Simulation summary

1. Pb2CrO4 [I4/mmm], same cell size and shape as Ba2CrO4: DFT (r2SCAN) (remark: without LO-TO splitting) highest zone-center phonon 480 cm⁻¹
2. MnAgZnIn [P4mm], -2.25% strain along the [110] axis, no transverse cell relaxation: hybrid DFT (HSE06) (remark: doubtful: it relaxed to a cell whose proportions differ from the given one's by over 8%; without LO-TO splitting) highest zone-center phonon 188 cm⁻¹
3. SrAg2SiS3Se [P1]: DFT (r2SCAN) (remark: without LO-TO splitting) highest zone-center phonon 512 cm⁻¹
4. Sr3PdAs4 [Immm], +1.2% biaxial strain in the (001) plane: DFT (r2SCAN) (remark: without LO-TO splitting) highest zone-center phonon 228 cm⁻¹
5. L10 AuCu [P4/mmm]: EAM (force field) (remark: without LO-TO splitting) highest zone-center phonon 196 cm⁻¹
6. MgHfFe4 [F-43m]: HISS (remark: doubtful; without LO-TO splitting) highest zone-center phonon 272 cm⁻¹
7. Sr6SnGeNF [F-43m], same cell size and shape as Sr6SnPbNF: hybrid DFT (HSE06) (remark: without LO-TO splitting) highest zone-center phonon 377 cm⁻¹
8. WRh2 [Cmcm]: SevenNet-0 (machine-learned potential) (remark: without LO-TO splitting) highest zone-center phonon 211 cm⁻¹
9. CdAlSbSe [R3m], -3% biaxial (0001) strain at constant perpendicular cell length: DFT (r2SCAN) (remark: without LO-TO splitting) highest zone-center phonon 362 cm⁻¹
10. normal spinel MgAl2O4, (111) biaxial strain, ε = -1.6%: DFT (r2SCAN) (remark: without LO-TO splitting) highest zone-center phonon 797 cm⁻¹; vs experiment: unstrained MgAl2O4 (cubic spinel, Fd-3m): highest zone-centre phonon = 768 cm⁻¹ (single crystal, confocal Raman)
11. Sr2Sb2O5 [C2/m]: hybrid DFT (HSE06) (remark: without LO-TO splitting) highest zone-center phonon 669 cm⁻¹
12. Ga4AlAs3Sb2 [R3m]: DFT (r2SCAN) (remark: without LO-TO splitting) highest zone-center phonon 363 cm⁻¹